DFT results

Within GFN1-xTB (tight binding), ZrSe2 (zirconium diselenide) (P42/nmc, tetragonal) is found to have a calculated Eg of 0.5 eV. As measured, ZrSe2 (1T, P-3m1) has a band gap of 1.2 eV. Within HSE06, WSSe (P-6m2) is found to have a calculated Eg of 1.3 eV. Measurements on WSSe (P3m1) find an optical gap of 1.89 eV (film, 1 layer, 4 K, reflectance contrast and photoluminescence). Ge1 O2 Zn1 (Cmc21, orthorhombic) (on the lattice of SnGeO2) was studied in HSE06@PBE, where its calculated Eg equals 1.7 eV. Hf1 S6 Zr2 (P-3m1, trigonal) (-3% biaxial strain in the (0001) plane) was studied in LDA, where its calculated Eg equals 0.0 eV. AlInO3 (R3c) was studied in r2SCANh, where its calculated Eg equals 3.9 eV. Within PBE0@PBE, Hg2 Te3 Zn1 (C2, monoclinic) is found to have a calculated Eg of 1.8 eV. Ba1 O6 Pb1 Ti2 (Fm-3m, cubic) was studied in HSE06, where its calculated Eg equals 3.1 eV. Within r²SCAN, Al2 Cu1 Ni1 (P4/mmm, tetragonal) (+3.6% biaxial strain in the (001) plane, other dimensions held) is found to have a calculated Eg of 0.0 eV. A two-dimensional (2D) nanosheet of Pb2 S1 Se1 was studied in PBEsol, where its calculated Eg equals 1.2 eV. A sheet of GeSe (+2.4% uniaxial strain along a shortest lattice vector, other dimensions held) was studied in HSE06@PBE, where its calculated Eg equals 1.3 eV. Hf1 O8 Ti2 W1 (Cmm2, orthorhombic) was studied in HSE06, where its calculated Eg equals 0.0 eV. Si4 Ta3 Zr1 (Pm, monoclinic) was studied in r²SCAN, where its calculated Eg equals 0.0 eV. Within PBEsol, Ga3PSb2 (P3m1) (+1% uniaxial strain along [11-20]) is found to have a calculated Eg of 0.0 eV. SnSiO4 (P2) (-2.4% biaxial strain in the (100) plane) was studied in HSE06@PBE, where its calculated Eg equals 4.0 eV. O6 Sn1 Sr2 Ti1 (I4/m, tetragonal) was studied in HSE06 (remark: doubtful: the step to a band edge, which was taken from another method's bands, may not hold here), where its calculated Eg equals 4.7 eV. Co4 Fe3 Ni2 Si3 (P-3m1, trigonal) (-1% biaxial strain in the (0001) plane) was studied in PBE, where its calculated Eg equals 0.0 eV. Within PBEsol, cubic perovskite cesium cadmium fluoride is found to have a calculated Eg of 3.2 eV. Within PBE0@PBE, InGa2AlO6 (Cm) (+1.5% biaxial strain in the (100) plane, other dimensions held) is found to have a calculated Eg of 4.3 eV. Within r²SCAN, Ag1 As1 O3 (C2/c, monoclinic) (+5.4% shear strain between [100] and [010]) is found to have a calculated Eg of 1.0 eV. Within LDA (VWN), AgPbSn (Fmmm) is found to have a calculated Eg of 0.0 eV. Within PBEsol, Li2 Nb1 O6 Ta1 (R3, rhombohedral) (at 12 GPa) is found to have a calculated Eg of 4.0 eV. CoNiF4 (Cmmm) (+3.6% biaxial strain in the (001) plane) was studied in PBE0, where its calculated Eg equals 5.4 eV. cubic SrTiO3 (Pm-3m) (+0.5% uniaxial strain along [111]) was studied in LDA, where its calculated Eg equals 1.8 eV. Measurements on unstrained SrTiO3 (perovskite, Pm-3m) find a band gap of 3.3 eV. Within PBE0, Ge3N4 (P31c) (+4.5% biaxial strain in the (0001) plane) is found to have a calculated Eg of 3.4 eV. In5GaN6 (P3m1) was studied in PBEsol, where its calculated Eg equals 0.0 eV. Ti4C3N (R-3m) (-1.5% biaxial strain in the (0001) plane) was studied in WC, where its calculated Eg equals 0.0 eV. Within PBE0@PBE, a sheet of Sb3GaSe4Te2 (+6% biaxial strain in its plane) is found to have a calculated Eg of 1.4 eV. LaSiGeTaO8 (I-4m2) (+1.5% biaxial strain in the (100) plane) was studied in SCAN, where its calculated Eg equals 3.2 eV. AsPSe3 (C2/m) was studied in HSE06@PBE, where its calculated Eg equals 0.7 eV. Within r²SCAN, LuNbO4 (lutetium niobate) (P-4m2, tetragonal) is found to have a calculated Eg of 1.8 eV. Mo1 S2 Se6 W3 (P3m1, trigonal) (+1.6% biaxial strain in the (0001) plane, other dimensions held) was studied in HSE06@PBE, where its calculated Eg equals 0.8 eV. Cs3 F5 Pd1 (P4/mbm, tetragonal) was studied in rSCAN, where its calculated Eg equals 2.6 eV.